Calculated properties

* GaZnAsS in #160, ε_biax = +0.75% in the (0001) plane: LDA calculated E_gap 0.89 eV
* BiTl2OF5 in #107, with the lattice vectors of Cs2BiOF5: r2SCAN (remark: without LO-TO splitting) highest optical phonon frequency at Γ 671 cm⁻¹
* AlInNbHf in #99: PBEsol formation energy from the elements -0.22 eV/atom
* CdScLaMg in #216, [100] axis strained uniaxially by +2%: LDA N(E) within ~0.2 eV of EF 1.179 states/eV per atom, Fermi-surface average of vF 2.574 10⁵ m/s, E_strain 1.768 meV atom⁻¹, uniaxial tensile stress (negative in compression) 1.106 GPa
* Sn2KCsO3 in #5: r2SCAN+rVV10 volume per atom 23.2 A^3/atom
* AgI in #67: rVV10 calculated lowest direct bandgap 2.139 eV [experiment: AgI (P63mc): band gap = 2.8 eV]
* GaIn3Mg4 in #123: r2SCAN volume per atom 21.7 A^3/atom
* Cu2CaBaSi2 in #164: PBEsol intrinsic resistivity at 300 K 24.2 μΩ·cm
* GaPtCa2N in #123: vdW-DF-cx (remark: without LO-TO splitting) highest optical phonon frequency at Γ 719 cm⁻¹
* Mo3AlCN in P-3m1: HISS N(E) within ~0.4 eV of EF 0.541 states/eV per atom
* ThLi2K2S4 in #12: r2SCAN (remark: doubtful) electron effective mass 1.00 m₀
* Au4YMg3 in #123: r2SCAN volume per atom 19.1 A^3/atom